How well do first-principles methods describe CePdSn (Pnma)?

### Volume
| source | value | notes |
|---|---|---|
| expt. | 23.61 Å³/atom | diffraction |
| r2SCAN | 23.76 Å³/atom | calculated |